First-principles data

compound	space group	measured	theory	atomic volume [A^3/atom]
chlorine pentafluoride	Cmc2<sub>1</sub>	-	r²SCAN+D3(BJ)	14
molybdenum mononitride	Pnma	MoN (P63mc): volume 10.01 Å³/atom (diffraction)	PET-MAD-S 1.6 (machine-learned potential)	10